Calculated properties

## CrRuCl6 (R3)
PBE results
remark: doubtful: it includes the strain energy of another functional's geometry
formation enthalpy: -0.91 eV atom⁻¹

## MgO2Zn (#115), sheared by +1.8% between the [110] and [001] axes
rigid-ion Morse (force field) results
frequency of the lowest Γ-point optical mode (negative values denote imaginary frequencies): 125.6 1/cm

## face-centered cubic platinum
PET-MAD-S 1.6 (machine-learned potential) results
volume: 15.4 Å³ per atom
expt.: volume = 15.09 Å³/atom (diffraction)

## C3Si2Ta (#156), +0.5% (0001) biaxial strain
PET-OMat-S (machine-learned potential) results
elastic strain energy: 0.827 meV/atom
avg. in-plane stress (+ = tension): 2.187 GPa